Calculated properties

ZnSnPb2S4 [P4/mmm, tetragonal] was studied in SOGGA, where its cell volume per atom equals 22.9 Å^3/atom.

Within r²SCAN, disilver sulfide [Cmcm, orthorhombic] is found to have a cell volume per atom of 20.4 Å^3/atom. In experiments on Ag2S (P21/c), the volume is 18.95 Å³/atom (diffraction).

Hf2S3 [C2/m] was studied in mBEEF, where its cell volume per atom equals 19.5 Å^3/atom.

Cu6CoNb2Ti [P4mm, tetragonal] was studied in LDA, where its cell volume per atom equals 12.6 Å^3/atom.

Within PBEsol, In2Cu2Pd3 [C2/m, monoclinic] is found to have a cell volume per atom of 15.2 Å^3/atom.

Within GFN1-xTB (tight binding), Al3Ga2InAs6 [P3m1, trigonal] (-0.8% [11-20] uniaxial strain) is found to have a cell volume per atom of 22.5 Å^3/atom.

AlNiCo [P3m1, trigonal] was studied in PBEsol, where its cell volume per atom equals 11.8 Å^3/atom.

helium [Im-3m, cubic] was studied in r²SCAN+D3(BJ) (remark: doubtful: two programs disagree under rVV10), where its cell volume per atom equals 42.5 Å^3/atom.

Within MACE-MPA-0 (machine-learned potential), ordered Ba0.5Sr0.5InP [P-3m1, trigonal] is found to have a cell volume per atom of 29.6 Å^3/atom.

AlCd2AgSe4 [Cm, monoclinic] (-1.5% [100] uniaxial strain) was studied in r²SCAN, where its cell volume per atom equals 26.7 Å^3/atom.

Within PBEsol, AgSnSb [F-43m] is found to have a cell volume per atom of 25.4 Å^3/atom.

Within SOGGA11, Nb2TaSi3Ge3 [C2, monoclinic] is found to have a cell volume per atom of 15.9 Å^3/atom.